Computed values

Crystal	Symmetry	System	Functional	Remark	Result	measured
O-site vacancy in an amorphous InGaZnO₄ model cooled at 270 K/ps	-	32 sites able to capture electrons sampled, EF − E_CBM = 0	r²SCAN	a learned potential made the glass; not checked against measurements	fraction of sites for which q = +2 is the stable charge state 78 %; fraction of sites for which q = 0 is the stable charge state 22 %	-
HfBeSi	P63/mmc	r2SCAN structure	r2SCAN + spin-orbit coupling	-	mean Fermi velocity vF 5.36 ×10⁵ m/s	-
amorphous HfO₂ film on amorphous InGaZn₄O₇	-	Hf atom (bonded to 5 O at 2.00 to 2.29 Å and 1 F at 2.12 Å; bonded to the added F; 0.4 Å into the amorphous HfO2 from the interface) at an O vacancy with added F (charge +1; 0.3 Å into the amorphous InGaZn4O7 from the interface) in a stack	PBEsol ΔSCF on HSE06 geometries	atoms' shifts narrowly missed their lab check; one small model of the interface; the frozen core made Hf's shifts 21% too large in test molecules	ΔEB(Hf 4f) referenced to the average line position inside the a-HfO₂ layer without the defect 0.44 eV; initial-state (IS) core-level shift ΔEIS of Hf 4f, with the mean binding energy inside the defect-free amorphous HfO₂ taken as zero 0.41 eV; final-state contribution to the Hf 4f core-level shift relative to the mean line inside defect-free amorphous HfO₂ 0.03 eV	-
gas-phase EI fragmentation pathway MoS₃ + e⁻ → MoS₂ + S⁺ + 2e⁻	-	-	CCSD(T)//ωB97X-D3(BJ)	not checked against measurements; some of this molecule's thresholds have a large triples correction	thermochemical threshold at 0 K 14.58 eV	-
wurtzite AlN containing 41.7 at.% lutetium relative to total cations	-	zero pressure, one Al₂₈Lu₂₀N₄₈ SQS	r2SCAN+rVV10	this method missed its lab check	in-plane optical dielectric constant (perpendicular to c) 5.18; out-of-plane optical dielectric constant (parallel to c) 5.37	-
amorphous ternary oxide containing indium and gallium in a mole ratio of 3 to 1	-	O atom (neighbours Ga at 1.82 Å (which has 4 O), In at 2.14 Å (5 O), In at 2.19 Å (5 O)), melt-quench model no. 3, without defects, 1 eV smearing, energy calibration from the experimental ZnO peak position	r2SCAN with half a core hole	not checked against measurements; a learned potential made the glass	peak absorption cross section at the oxygen K edge (1st peak out of 3) 1.18 Mb; cross section at the 2nd of 3 maxima in the O K-edge NEXAFS 0.88 Mb; O K-edge XAS peak height (absolute cross section, 3rd of 3 peaks) 0.75 Mb	-
PtAl	P2₁3	suspended 0.95 nm diameter [100]-oriented nanowire, longitudinal transport at 300 K, one 24-atom Al₁₂Pt₁₂ unit per period	r²SCAN	not checked against measurements; very sensitive to the Fermi level	ballistic-limit conductance (chemical potential shift Δμ = -0.2 eV) 3.22 G₀; ballistic-limit conductance (chemical potential shift Δμ = -0.1 eV) 1.50 G₀; ballistic-limit conductance (chemical potential shift Δμ = +0.1 eV) 5.02 G₀; ballistic-limit conductance (chemical potential shift Δμ = +0.2 eV) 3.10 G₀	-
reaction SiBr2N(CH3)2* → SiBrN(CH3)2* + Br* on Si-terminated ZrSi2(021) (axes c < a < b)	-	-	optB88-vdW//rev-vdW-DF2	the same calculation in rev-vdW-DF2 missed its lab check; no saddle, as the path falls straight to the products	E_max(proposed path) − E(adsorbed reactant) 0.08 eV	-
IrSi (iridium monosilicide)	Pnma	(111) surface, outer planes as cut: Si/Ir/Si2/Ir at depths of 0.0/0.2/0.3/0.5 Å, axes: 5.6 × 3.3 × 6.3 Å	RPBE//rev-vdW-DF2	not checked against measurements	electron work function 4.52 eV	IrSi (Pnma): work function = 5.08 eV (photoemission in UHV)
gas-phase fragmentation of precursor ion [HOCl]⁻ (a loose complex) to product ion [OH]⁻ by neutral loss of Cl	-	-	ωB97M-V//ωB97X-D3(BJ)	not checked against measurements	dissociation energy at 0 K 2.64 eV	-
NbN (niobium mononitride)	P6̄m2	vacancy-mediated migration of silicon, on the Nb sublattice, in a pair with one Nb vacancy	r²SCAN	not checked against measurements	solute–vacancy binding enthalpy at 0 K (positive when the pair is bound) 1.49 eV	-
m-hafnia	-	tantalum interstitial (Taᵢ), overall spin moment 0 μB when the defect charge is +5, 1 μB when it is +4	DD-r2SCAN	the same atoms are lower as another defect; an unsure charge correction; such values missed their lab check	vertical emission energy for recombination of a conduction band electron with the defect in charge state +5 3.00 eV; vertical photoionisation energy for electron release from charge state +4 4.96 eV	-